Computed values

* HfSnS₄ in P3̄m1, -0.8% [112̄0] uniaxial strain: rev-vdW-DF2 calculated bandgap energy 0.91 eV
* In₂SeS in P6̄m2: vdW-DF-C09 K0 35 GPa
* GaAlO₃ in R3m, under biaxial strain of +1% in the (0001) plane: GGA-PBEsol mean atomic volume 9.8 A^3/atom
* beta-FeP4 in C2/c: GGA-PBEsol average electron effective mass 0.51 m₀
* Li₂MnCoP₂ in P4̄m2: AM05 calculated bandgap energy 0.00 eV
* CoPtNi in P3m1: EAM (force field) modulus of rigidity (Hill average) 57.77 GPa, Young's modulus E in the Hill approximation 157.2 GPa, c11 288.2 GPa, c12 155.9 GPa, c13 129.4 GPa, c33 280.6 GPa
* CdZnW2O8 in P2: HSE06@PBE calculated Eg (direct) 4.737 eV
* HfN in F4̄3m, under biaxial strain of +2.4% in the (001) plane: GGA-PBE mean atomic volume 15.0 A^3/atom; vs experimental value: unstrained HfN (Fm-3m): volume 11.53 Å³/atom (diffraction)
* GeBi₄Te₇ in P3̄m1: LDA heat of formation -0.19 eV atom⁻¹; vs experimental value: formation enthalpy -191 kJ/mol
* HfVGe2 in R-3m, on the lattice of HfTiGe2: GGA-PBE unscreened plasma frequency along c 2.836 eV, bulk resistivity × MFP, directional mean 22.43 10⁻¹⁶ Ω m², in-plane ρλ product 20.87 10⁻¹⁶ Ω m², ρλ figure of merit for c-axis transport 26.37 10⁻¹⁶ Ω m²
* PtPd3SiGe3 in Pm, +1% biaxial strain in the (001) plane: PET-MAD-S 1.6 (machine-learned potential) mean atomic volume 16.1 A^3/atom
* Hf₃TiB₄ in Cmmm, under an applied pressure of 3 GPa: r²SCAN calculated bandgap energy 0.00 eV
* WMoTe₄ in P6̄m2: rev-vdW-DF2 average electron effective mass 0.46 m₀
* Fe₄Co in R3̄m, under biaxial strain of -3.6% in the (0001) plane: GGA-PBEsol (remark: doubtful) density of states within about 0.2 eV of the Fermi energy 1.522 states/eV per atom, strain-induced change in total energy 66.36 meV atom⁻¹, avg. in-plane stress (+ = tension) -32.46 GPa
* Cs₄Br₃Cl in Im3̄m: LDA direction-averaged optical dielectric constant 3.166, polarization-averaged long-wavelength refractive index 1.779, double refraction (ne − no) 0.000
* SiGe in Pmm2, under biaxial strain of +1.6% in the (001) plane: GFN1-xTB (tight binding) lowest zone-centre optic mode frequency (negative when imaginary) 78.25 cm-1
* Ru, under an applied pressure of 6 GPa: GFN1-xTB (tight binding) mean atomic volume 13.7 A^3/atom; vs experimental value: Ru (P63/mmc) at ambient pressure: volume 13.57 Å³/atom (diffraction)
* RhIrO4 in Pmn21, +2.25% uniaxial strain along [100]: MACE-MPA-0 (machine-learned potential) strain-induced change in total energy 5.922 meV atom⁻¹, uniaxial stress σ (positive in tension) 7.720 GPa
* Mn₂SiO₄ in Fd3̄m: LDA (remark: not the ground state; doubtful) density of states within about 0.4 eV of the Fermi energy 0.345 states/eV per atom, electron spin polarization in an energy window around EF 48.08 %
* Si₅GeP₈ in Pm: GGA-PBE heat of formation 0.02 eV atom⁻¹
* MnCoAs in P4/nmm, under biaxial strain of +2% in the (001) plane: GGA-PBEsol ε⊥ (normal to the (001) plane) -1.188 %
* tetragonal BaTiO₃, under +3.6% shear between [110] and [001]: GGA-PBEsol (remark: doubtful: the cells may differ in a second way, such as a distortion that only some of them made, so their differences needn't come from the stated change) lowest zone-centre optic mode frequency (negative when imaginary) 161.4 cm-1, direction-averaged optical dielectric constant 5.945, polarization-averaged long-wavelength refractive index 2.438; vs experimental value: unstrained BaTiO3 (P4mm): electronic permittivity 5.4, refractive index 2.4 (average)
* 2H-SiC in P63mc, at 12 GPa, started as wurtzite: Vashishta (force field) enthalpy relative to the P63mc phase (form 1) -3.38 meV atom⁻¹
* LiBiO3 in R-3c: GGA-PBEsol a 5.395 Å, c-axis lattice parameter 14.22 Å, ρ_calc 7.335 g/cm3, average nearest-neighbour interatomic distance 1.949 Å, shortest Bi–neighbor distance in the first coordination shell 2.110 Å, longest Bi–X distance (X = first-shell neighbor) 2.110 Å